PET-OMAD-S (machine-learned potential) predicts that Cd₃InTa₂Pd₁₈ (space group I4mm) has a ΔHf of -0.44 eV per atom.

r²SCAN predicts that NiSn4 (space group P3121) (on the lattice of IrSn4) has a mean nearest-neighbor separation of 2.754 Å and a mean bond length between the Ni site and its 8 nearest neighbours of 2.760 Å.

PBEsol+SOC predicts that Mn₂PtIn₃ (space group P4/mmm) has an average DOS within approximately ±0.2 eV of the Fermi level of 0.651 states/eV per atom, a maximum site-projected spin moment of 3.315 Bohr magnetons and a max. abs. orbital moment on a single atom of 0.024 Bohr magnetons.

GFN1-xTB (tight binding) predicts that Al₃PAs₂ (space group I-4m2) (on the lattice of Ga3PAs2) has a wavenumber of the lowest-lying optical phonon at the Brillouin zone centre (negative if imaginary) of 74.07 cm-1.

HSE06 predicts that Au3In2 (space group P-3m1) (+1.6% biaxial strain in the (10-10) plane) has a cell volume per atom of 21.2 A^3/atom.

HSE06 predicts that ordered Hf₀.₅Ti₀.₅O₂ (space group I-4m2) has a calculated direct band gap of 4.104 eV.

r2SCAN+D3(BJ) predicts that NbW₂S₃Te₃ (space group Cm) (+1.2% biaxial strain in the (100) plane) has a first-shell S bond distance (max.) of 2.457 Å and a (100) out-of-plane strain of -1.109 %.

SCAN+rVV10 gives Cd3Y4Fe2 (space group P2/m) (spins ferromagnetic) an average DOS within approximately ±0.4 eV of the Fermi level of 0.676 states/eV per atom, a spin polarization near the Fermi level of -10.70 % and a maximum site-projected spin moment of 2.095 Bohr magnetons.

MACE-MPA-0 (machine-learned potential) gives CdTa₂O₆ (space group P4₂/mnm) a G_Hill of 71.87 GPa, a Young's modulus (Voigt–Reuss–Hill average) of 190.3 GPa, a second-order elastic constant C11 of 236.9 GPa, a second-order elastic constant C12 of 148.2 GPa, a second-order elastic constant C13 of 130.8 GPa and a second-order elastic constant C33 of 341.4 GPa.

r²SCAN predicts that BF₂ (space group Fm-3m) (remark: doubtful: it includes the strain energy of another functional's geometry) has a total-energy difference E − E_P21/c of 2437 meV per atom.

optB88-vdW predicts that NiCuAl₂ (space group P4/mmm) (+1% biaxial strain in the (001) plane) has a cell volume per atom of 12.7 A^3/atom.

MS-B86bl predicts that Heusler MnFe₂Si (-1.5% biaxial strain in the (001) plane) (remark: doubtful: the reference from which the result counts may be unsound) has a total energy per atom referenced to zero strain of -8.755 meV per atom.

MACE-MPA-0 (machine-learned potential) predicts that Ta₃Nb₂Ni (space group Cmmm) has a ΔHf of -0.04 eV per atom.

PBEsol predicts that MgCdHgTe₃ (space group C222₁) has a cell volume per atom of 34.1 A^3/atom.

PET-OMAD-S (machine-learned potential) predicts that KRhSe₂ (space group R-3m) has a second-order elastic constant C44 of 27.45 GPa, a Poisson's ratio (Hill) of 0.294, a longitudinal wave speed cL in a polycrystal of 3.991 km s⁻¹, a S-wave velocity of the polycrystalline material of 2.157 km s⁻¹ and a Debye temperature derived from elastic moduli of 255.3 K.

TM gives Ti4TaC5 (space group I4/m) (at 5 GPa) a calculated bandgap of 0.00 eV.

PBEsol+D3(BJ) gives C8H5ClN4 (space group P-1) (at 4.5 GPa) an average electron effective mass of 1.15 mₑ.

r²SCAN gives Mg2Sc2Cu (space group I4/mmm) a second-order elastic constant C33 of 63.28 GPa, a second-order elastic constant C44 of 57.00 GPa, a Poisson's ratio (Hill) of 0.253, a longitudinal wave speed cL in a polycrystal of 5.658 km s⁻¹, a S-wave velocity of the polycrystalline material of 3.252 km s⁻¹ and a Debye temperature derived from elastic moduli of 391.9 K.

r²SCAN gives In3NAs2 (space group P3m1) (at 1 GPa) a volumetric strain of -1.406 %.

evGW0@PBEsol predicts that Rb₃AlF₆ (space group I4/mmm) (on the lattice of Cs3AlF6) has a calculated direct band gap of 9.246 eV.

r²SCAN predicts that Gd₄SnPTe₂ (space group Imma) (C2/m order with 46% unlike pairs) has an average DOS within approximately ±0.4 eV of the Fermi level of 0.335 states/eV per atom, a spin polarization near the Fermi level of 8.97 %, a maximum site-projected spin moment of 7.096 Bohr magnetons and an energy relative to the P2/m ordering with 46% unlike pairs of 0.535 meV per atom.

Measurements on Te (P3221) find a highest zone-centre phonon of 141.2 cm⁻¹ (powder, Raman). HSE06 gives trigonal Te (space group P3221) (remark: doubtful: it relaxed to a cell whose proportions differ from the given one's by over 8%; without LO-TO splitting) a highest optical phonon frequency at Γ of 158 cm-1.

HSE06+D3 gives C2H6Zn (space group P21/c) (at 1 GPa) a cell volume per atom of 9.0 A^3/atom.

PBEsol gives Y₂Nb₂CSi₂ (space group C2/m) (on the lattice of Y2Cr2CSi2) an average DOS within approximately ±0.2 eV of the Fermi level of 0.710 states/eV per atom.